First-principles data

formula	symmetry	system	theory	remark	result	measured
InPd2Pu2 (100) surface	P4/mbm	thickness t = 11.1 Å	DFT-HSE06	not the ground state; doubtful: it includes the strain energy of another functional's geometry	surface energy γ 1.13 J/m2	-
GaPdZr2 (110) surface	P4/mmm	thickness t = 4.3 Å	DFT-PBEsol	-	vacuum work function 3.81 eV	-
HfMo3S4Te2Se2	Cm	-	DFT-r2SCAN	-	D_calc 6.237 g/cm3; nearest-neighbor distance averaged over all atoms 2.489 Å; cell parameter a 12.23 Å; b lattice parameter 7.267 Å; lattice parameter c 7.165 Å; lattice angle β of the conventional cell 122.6 deg	-
CuZr2Hf	P4/mmm	-	HISS	-	computed VBM–CBM gap 0.00 eV	-
tantalum diselenide	P-6m2	rhenium-on-tantalum substitution (site 3 of 3), 1 out of 12	r2SCAN+D3(BJ)	-	substitution energy E_sub 1.11 eV	-
AlCoFe2	Pmmm	zinc-on-aluminum substitution, 1 out of 8	DFT-PBEsol	-	cell parameter a 2.815 Å; b lattice parameter 3.937 Å; lattice parameter c 4.004 Å; average distance from the impurity site to the 8 nearest atoms 2.437 Å; relative change in mean atomic volume 0.116 %	-
HgCa2Br6	C2/m	-	rVV10	-	VRH shear modulus G 8.06 GPa; Hill Young's modulus EH 21.22 GPa; ν_VRH 0.316	-
InAg3Mg2	Cmmm	neutral interstitial carbon, cell size N_atoms = 36	DFT-HSE06	-	density of states N(E) averaged over approximately EF ± 0.4 eV 0.231 states/eV per atom	-
TiY8	-	(100) thin film, ~10 Å thick ({110} of the parent cubic lattice)	DFT (LDA)	-	vacuum work function 3.17 eV	-
Pt3TeSe3S2	Cm	-	HSE06+D3(BJ)	-	computed VBM–CBM gap 0.00 eV	-
Nb2SSeTe2	P3m1	neutral Se-on-Te antisite (site 1 of 2), 24-atom cell, from the pure elements	r2SCAN-L	doubtful: it includes the strain energy of another functional's geometry	ΔEf -0.88 eV	-
CoRu3Sc4 (100) surface	I4/mmm	thickness t = 4.4 Å	DFT-r2SCAN	-	vacuum work function 3.61 eV	-
Mo2TaTi (110) surface	P4mm	thickness t = 4.4 Å	r2SCAN+SOC	-	density of states N(E) averaged over approximately EF ± 0.2 eV 1.478 states/eV per atom	-
AuIn2	Fm-3m	-	r2SCAN+rVV10	-	density of states N(E) averaged over approximately EF ± 0.4 eV 0.318 states/eV per atom	-
SbGaO2Se	P4mm	-	DFT-r2SCAN	-	elastic constant C11 177.3 GPa; elastic constant C12 114.7 GPa; elastic constant C13 61.12 GPa; elastic constant C33 145.9 GPa; elastic constant C44 -208.8 GPa	-
Ra2Sn	Fm-3m	(110) surface, 9.0 Å film	SCAN+rVV10	doubtful	density of states N(E) averaged over approximately EF ± 0.2 eV 0.514 states/eV per atom	-
YPd6Cu6	C2/m	-	DFT-r2SCAN	-	cell parameter a 9.864 Å; b lattice parameter 8.757 Å; lattice parameter c 4.941 Å	-
AlAg2Y (110) surface	Fm-3m	thickness t = 9.5 Å	r2SCAN+rVV10	-	density of states N(E) averaged over approximately EF ± 0.2 eV 0.516 states/eV per atom	-
NbRu2Al	Fm-3m	Bi substituting for Nb, 1 in 8	r2SCAN+SOC	-	substitution energy E_sub 3.29 eV	-
Al2Mg5Ca	C2/m	-	DFT-PBEsol	-	density of states N(E) averaged over approximately EF ± 0.4 eV 0.384 states/eV per atom	-
InKS2	Pna21	-	DFT-r2SCAN	-	average volume per atom 28.6 Å³ per atom	InKS2 (C2/c): volume 27.91 Å³/atom (diffraction)
CuFrAs (010) surface	C2/m	thickness t = 8.3 Å	DFT-r2SCAN	-	nearest-neighbor distance averaged over all atoms 2.701 Å; film thickness t from the outermost nuclear positions 6.660 Å; separation of the closest pair of atoms 2.217 Å	-
HfSnO4	Pmmm	neutral Sn vacancy (site 2 of 2), 24-atom cell	DFT-PBEsol	-	net spin magnetisation per cell 3.969 Bohr magnetons; largest local magnetic moment (spin contribution) 0.581 Bohr magnetons	-
AlCo3Mn2 (010) surface	Cmmm	thickness t = 17.8 Å	DFT-r2SCAN	-	vacuum work function 4.65 eV	-
TiNb2Mo3	P4/mmm	Cr substituting for Nb, 1 in 8	r2SCAN+rVV10	-	substitution energy E_sub 0.83 eV	-
Fe3Ti2Sb2	R3m	-	DFT-PBEsol	without LO-TO splitting	highest-frequency Γ mode without LO–TO splitting 298 cm⁻¹	-
Ta5Ti5Si6	Amm2	neutral tantalum vacancy (next to 5 Si, 6 Ta and 4 Ti), 32 atoms per supercell, pure elements as reference	PET-OMat-S (machine-learned potential)	-	ΔEf 3.29 eV	-
Mg2CdHgTe4	P3m1	Bi substituting for Hg, 1 in 4	DD-PBE0	doubtful: the k-mesh, or the interpolation on it, may be too coarse	computed largest Eg near the Fermi energy 0.888 eV; net spin magnetisation per cell 0.000 Bohr magnetons; largest local magnetic moment (spin contribution) 0.000 Bohr magnetons	-
ordered Hf0.5Ti0.5Br3	P-31m	neutral bromine vacancy, cell size N_atoms = 24	rVV10	-	density of states N(E) averaged over approximately EF ± 0.4 eV 0.435 states/eV per atom; near-EF spin polarization 58.72 %; net spin magnetisation per cell 2.989 Bohr magnetons; largest local magnetic moment (spin contribution) 1.037 Bohr magnetons	-
α-silver gallium oxide	R-3m	vanadium-on-silver substitution, 1 out of 7	DFT (LDA)	doubtful: the moment doesn't fit the electron count, so bands are partly filled on this k-mesh	net spin magnetisation per cell 2.193 Bohr magnetons; largest local magnetic moment (spin contribution) 1.768 Bohr magnetons	-
Pd9VTa2	P4/mmm	neutral antisite palladium on the tantalum sublattice, cell size N_atoms = 24	vdW-DF2	not the ground state	density of states N(E) averaged over approximately EF ± 0.4 eV 0.595 states/eV per atom; near-EF spin polarization 44.80 %; net spin magnetisation per cell 3.087 Bohr magnetons; largest local magnetic moment (spin contribution) 1.762 Bohr magnetons	-
AlAuTa2	P4/mmm	-	DFT-PBEsol	-	density of states N(E) averaged over approximately EF ± 0.2 eV 0.534 states/eV per atom; avg. Fermi velocity vF 4.192 10⁵ m/s; VRH shear modulus G 78.37 GPa; Hill Young's modulus EH 206.8 GPa; elastic constant C11 340.8 GPa; elastic constant C12 90.87 GPa	-